Calculated properties

DFT (PBEsol) run on MnFePtNi in P4mm, (110) surface, 9.5 Å film finished: work function = 4.75 eV
DFT (PBEsol) run on fluorite-type Al2Cu in Fm-3m, (110) surface, 16.4 Å film finished: near-Fermi-level density of states (DOS, window half-width ≈ 0.2 eV) = 0.329 states/eV per atom
DFT-LDA run on Heusler NbRu2Al, neutral Ru antisite on the Al site (Ru_Al), 32-atom supercell, referenced to the pure elements finished: defect formation enthalpy ΔHf = 3.32 eV
DFT (r2SCAN) run on Li2GaAlGe2 in R3m, neutral Ga self-interstitial (Ga_i), 24-atom supercell, referenced to the pure elements (remark: doubtful: it includes the strain energy of another functional's geometry) finished: defect formation enthalpy ΔHf = 1.79 eV
DFT (PBE) run on In3AsSbP in Cmc21 finished: mean atomic volume = 25.6 Å³ per atom
DFT (PBEsol) run on Si in C2/m finished: theoretical band gap Eg = 0.16 eV; vs lab value: Si (crystalline, Fd-3m): band gap = 1.1 eV
DFT-LDA run on MgYAg in P31m, Au on the Ag site (Au_Ag) (9-fold site), 1 out of 9 (remark: doubtful: it includes the strain energy of another functional's geometry) finished: substitution energy E_sub = -1.31 eV
DFT (PBEsol) run on GaAl3As4 in R3m, Cd on the Al site (Cd_Al) (site 3 of 3), 1 out of 12 (remark: doubtful: it includes the strain energy of another functional's geometry) finished: substitution energy E_sub = 1.46 eV
DFT (PBE) run on Ti2Co2NiSi4 in P3m1 finished: near-Fermi-level density of states (DOS, window half-width ≈ 0.2 eV) = 0.533 states/eV per atom
PBE+D3(BJ) run on In2SeS in P63mc, sheet, 3 layers (remark: doubtful) finished: conduction band minimum below the vacuum level = 5.02 eV
PW91 run on cubic Mg2Ge (111), slab thickness = 7.4 Å finished: conduction band minimum below the vacuum level = 2.71 eV
DFT (r2SCAN) run on Hf4CN3 in C2/m, Zr on the Hf site (Zr_Hf) (next to 1 C and 5 N), Zr doping level: 25% (remark: doubtful) finished: cell parameter a = 10.71 Å, relative change in mean atomic volume = 1.278 %
DFT (PBEsol) run on L12 AuCu3 in Pm-3m, neutral vacant Au site (Va_Au), 32-atom supercell finished: near-Fermi-level density of states (DOS, window half-width ≈ 0.4 eV) = 0.302 states/eV per atom
DFT (PBE) run on GaAl2As3 (100) in I-4m2, slab thickness = 8.1 Å finished: average nearest-neighbor distance = 2.466 Å, distance between the top and bottom atomic planes of the slab = 6.606 Å, shortest interatomic distance d_min = 2.448 Å
DFT (r2SCAN) run on GaInAlN3 in C2/m finished: theoretical minimum vertical band gap = 2.187 eV
PBE+D3(BJ) run on InGaNAs in P3m1 (remark: doubtful: it includes the strain energy of another functional's geometry) finished: E_form = -0.10 eV/atom
DFT (r2SCAN) run on Ta3B2 in P4/mbm, neutral vacant B site (Va_B), boron-rich, 30 atoms/cell (remark: doubtful: it includes the strain energy of another functional's geometry) finished: defect formation enthalpy ΔHf = 3.56 eV
MACE-MPA-0 (machine-learned potential) run on MgScGaO4 in R3m finished: mean atomic volume = 11.6 Å³ per atom
DFT (PBE) run on Ag3PS4 (100) in Pmn21, slab thickness = 3.8 Å (remark: doubtful: it includes the strain energy of another functional's geometry) finished: surface energy per unit area = 0.33 J/m2
DFT (PBEsol) run on NaBiSSe in R3m finished: cell parameter a = 4.088 Å, lattice constant c = 20.63 Å
DFT (PBEsol) run on L11 PtCu in R-3m, (10-10) surface, 5.4 Å film finished: surface energy per unit area = 2.14 J/m2
PET-MAD-S 1.6+D3(BJ) (machine-learned potential) run on RbBF4 in Cmcm finished: mean atomic volume = 17.5 Å³ per atom; vs lab value: RbBF4 (Pnma): volume = 15.61 Å³/atom (diffraction)
DFT (PBEsol) run on Hf2Ti3CN4 in R-3m, W substituting for Ti (site 2 of 2), 1 in 12 finished: near-Fermi-level density of states (DOS, window half-width ≈ 0.4 eV) = 0.363 states/eV per atom
PBE+D3(BJ) run on SnSi4C3Ge2 in P3m1, (11-20) surface, 3.5 Å film (remark: doubtful: it includes the strain energy of another functional's geometry) finished: surface energy per unit area = 0.74 J/m2
DFT (PBE) run on Zr3CN2 in P-3m1, Ta on the Zr site (Ta_Zr) (next to 6 N), Ta doping level: 16.7% finished: cell parameter a = 3.254 Å, lattice constant c = 7.937 Å, mean dopant–neighbour distance over the 6 closest atoms = 2.222 Å, relative change in mean atomic volume = -2.047 %
PBE+D3(BJ) run on Hf2TiSe4Te2 in P3m1 finished: E_form = -1.10 eV/atom
MACE-MPA-0 (machine-learned potential) run on cubic Ag2O, neutral interstitial H (H_i), oxygen-rich, 24 atoms/cell finished: defect formation enthalpy ΔHf = -0.27 eV
DFT (PBEsol) run on Ag2PdSn (100) in Pmn21, slab thickness = 9.4 Å finished: work function = 4.63 eV
MACE-MPA-0 (machine-learned potential) run on Ga4As3P in Cm, neutral vacant Ga site (Va_Ga) (site 2 of 4), 32-atom supercell, referenced to the pure elements finished: defect formation enthalpy ΔHf = 2.79 eV
MACE-MPA-0 (machine-learned potential) run on Mg2ZnO3 in P-3m1 finished: mean atomic volume = 9.8 Å³ per atom
hybrid DFT (HSE06) run on HfTiO4, (100) film, about 8 Å thick, with Se for the outermost O finished: conduction band minimum below the vacuum level = 3.87 eV
DFT (PBE) run on In4AlGaP4As2 in C222 finished: direction-averaged hole mass mh (harmonic mean) = 0.108 m₀